We ran r²SCAN+D3(BJ)-ATM on Ga5Y3O4 (C2, No. 5) and found that its mean density of states in a window of roughly ±0.4 eV centred on EF is 0.270 states/eV per atom.
When CoPt2Ni (C2/m) is calculated with optPBE-vdW, the mean density of states in a window of roughly ±0.4 eV centred on EF is 1.385 states/eV per atom, the spin polarization around the Fermi energy is -58.33 % and the largest atomic spin magnetic moment is 1.921 Bohr magnetons.
We ran HSE06 hybrid DFT on purple plague (AuAl2) (Fm-3m) and found that its mean density of states in a window of roughly ±0.4 eV centred on EF is 0.301 states/eV per atom.
When Ga3Al3Co2Ti4 (I4/mmm, No. 139) is calculated with DFT (PBEsol), the mean density of states in a window of roughly ±0.4 eV centred on EF is 0.736 states/eV per atom, the spin polarization around the Fermi energy is -2.07 %, the modulus of rigidity (Hill average) is 82.28 GPa, the Young's modulus (Voigt–Reuss–Hill average) is 206.4 GPa, the maximum phonon frequency at Γ (simulation cell) is 341.1 cm^-1 and the largest atomic spin magnetic moment is 0.272 Bohr magnetons.
When La3YIn2Se3S3 (Cm) is calculated with DFT (PBEsol), the mean density of states in a window of roughly ±0.4 eV centred on EF is 0.444 states/eV per atom, the modulus of rigidity (Hill average) is 15.00 GPa, the Young's modulus (Voigt–Reuss–Hill average) is 41.17 GPa, the Poisson's ratio (Voigt–Reuss–Hill average) is 0.372, the longitudinal sound velocity vl (polycrystalline) is 3.620 km/s and the polycrystalline shear wave velocity is 1.633 km/s.
We ran HSE06 hybrid DFT on ScY3As3S (Amm2, No. 38) and found that its mean density of states in a window of roughly ±0.4 eV centred on EF is 0.206 states/eV per atom, its maximum phonon frequency at Γ (simulation cell) is 273.4 cm^-1 and its mixing energy relative to Sc4As3S and Y4As3S in the Cmmm structure is 24.38 meV atom⁻¹.
When PdAl2 (Fm-3m) is calculated with SCAN+rVV10, the mean density of states in a window of roughly ±0.4 eV centred on EF is 0.385 states/eV per atom.
When Ni8WMo (P4/m, No. 83) is calculated with DFT-LDA, the mean density of states in a window of roughly ±0.4 eV centred on EF is 1.011 states/eV per atom.
We ran r2SCAN meta-GGA on Fe4LaCa3C4 (I4mm, No. 107) (-1.5% equibiaxial strain in (100)) and found that its mean density of states in a window of roughly ±0.4 eV centred on EF is 0.735 states/eV per atom, its ΔE vs. the undeformed cell is 4.435 meV atom⁻¹ and its mean biaxial stress (tension positive) is -2.857 GPa.
When TiWSiGe3 (C2, No. 5) is calculated with DFT (PBEsol), the mean density of states in a window of roughly ±0.4 eV centred on EF is 0.430 states/eV per atom.
We ran BLYP on Ca2NiSbO6 (Fm-3m) (remark: doubtful: the average over energy may be far from the value at the Fermi level itself, and can even change the other way) and found that its mean density of states in a window of roughly ±0.4 eV centred on EF is 0.185 states/eV per atom.
When Mg2Rh (C2/m) is calculated with r2SCAN meta-GGA, the mean density of states in a window of roughly ±0.4 eV centred on EF is 0.317 states/eV per atom.
We ran LDA+SOC on Ir3Fe (P4/mmm, No. 123) and found that its mean density of states in a window of roughly ±0.4 eV centred on EF is 1.149 states/eV per atom, its largest atomic spin magnetic moment is 1.661 Bohr magnetons and its largest single-atom μ_orb (magnitude) is 0.090 Bohr magnetons.
When Mo2WTiSi8 (P4/mmm, No. 123) is calculated with LDA (VWN), the mean density of states in a window of roughly ±0.4 eV centred on EF is 0.236 states/eV per atom.
When PdNiPt2Si2 (P-4m2, No. 115) is calculated with mBEEF, the mean density of states in a window of roughly ±0.4 eV centred on EF is 0.186 states/eV per atom.
When TiTa3Zr4Ge4 (I-42m, No. 121) is calculated with r²SCAN+SOC, the mean density of states in a window of roughly ±0.4 eV centred on EF is 0.490 states/eV per atom.
We ran LDA+U on Ir2GdSi2 (I4/mmm, No. 139) and found that its mean density of states in a window of roughly ±0.4 eV centred on EF is 0.345 states/eV per atom and its largest atomic spin magnetic moment is 6.933 Bohr magnetons.
When CoSc2Mg2 (I4/mmm, No. 139) is calculated with HISS, the mean density of states in a window of roughly ±0.4 eV centred on EF is 0.277 states/eV per atom, the spin polarization around the Fermi energy is 35.74 % and the largest atomic spin magnetic moment is 1.783 Bohr magnetons.
When Ru3NbSi2 (P4/mmm, No. 123) is calculated with optB86b-vdW, the mean density of states in a window of roughly ±0.4 eV centred on EF is 0.573 states/eV per atom.
We ran OFR2 on NiCo7Ti4 (P2/m, No. 10) (pressurized to 20 GPa) and found that its mean density of states in a window of roughly ±0.4 eV centred on EF is 1.229 states/eV per atom.
We ran r2SCAN meta-GGA on Mn4Ce4SiGe3 (I4mm, No. 107) and found that its mean density of states in a window of roughly ±0.4 eV centred on EF is 1.756 states/eV per atom and its mixing energy relative to CeMnSi and CeMnGe in the P4/nmm structure is 0.698 meV atom⁻¹.
We ran BLYP on pyrochlore V2Lu2O7 (+2.4% strain applied along the [110] axis) and found that its mean density of states in a window of roughly ±0.4 eV centred on EF is 0.440 states/eV per atom, its spin polarization around the Fermi energy is 98.80 % and its largest atomic spin magnetic moment is 1.011 Bohr magnetons. Experimentally, unstrained V2Lu2O7 (Fd-3m) has an ordered moment of 0.97 μB (powder, for V, 5 K, SQUID saturation moment per V).
When Y3AsS2 (P-3m1) is calculated with HSE06 hybrid DFT, the mean density of states in a window of roughly ±0.4 eV centred on EF is 0.322 states/eV per atom.
When MoCr3Ti2 (R-3m, No. 166) is calculated with r2SCAN meta-GGA, the mean density of states in a window of roughly ±0.4 eV centred on EF is 0.628 states/eV per atom, the maximum phonon frequency at Γ (simulation cell) is 399.7 cm^-1 and the mixing energy relative to TiCr2 and TiMo2 in the Fd-3m structure is 24.41 meV atom⁻¹.
When Cu2PtNiSr4P4 (Imm2, No. 44) ((001) biaxial strain, ε∥ = +2%, ε⊥ = 0) is calculated with HSE06 hybrid DFT (remark: doubtful), the mean density of states in a window of roughly ±0.4 eV centred on EF is 0.198 states/eV per atom.
When Cs2K2Cu3Ag (Pmm2) is calculated with DFT (PBEsol), the mean density of states in a window of roughly ±0.4 eV centred on EF is 0.367 states/eV per atom, the maximum phonon frequency at Γ (simulation cell) is 244.0 cm^-1 and the mixing energy relative to Cs4Cu3Ag and K4Cu3Ag in the Pmm2 structure is 12.86 meV atom⁻¹.
When MgLaZn2In (F222) is calculated with HSE06 hybrid DFT, the mean density of states in a window of roughly ±0.4 eV centred on EF is 0.474 states/eV per atom.
We ran PBEsol+SOC on PdNi2V (P4/mmm, No. 123) and found that its mean density of states in a window of roughly ±0.4 eV centred on EF is 1.100 states/eV per atom, its largest atomic spin magnetic moment is 1.048 Bohr magnetons and its largest single-atom μ_orb (magnitude) is 0.026 Bohr magnetons.
We ran HSE06 hybrid DFT on NbZr2 (Cmcm, No. 63) and found that its mean density of states in a window of roughly ±0.4 eV centred on EF is 0.892 states/eV per atom.
We ran WC on YPbGe (Pm) (remark: doubtful) and found that its mean density of states in a window of roughly ±0.4 eV centred on EF is 0.455 states/eV per atom.
When Ti4ScHf3As4 (I4mm, No. 107) (with the lattice vectors of Hf3ScTi4P4) is calculated with DFT (PBEsol), the mean density of states in a window of roughly ±0.4 eV centred on EF is 0.527 states/eV per atom.
When BaSr2ZrAl2O9 (P-3m1) is calculated with DFT (PBEsol), the mean density of states in a window of roughly ±0.4 eV centred on EF is 0.632 states/eV per atom.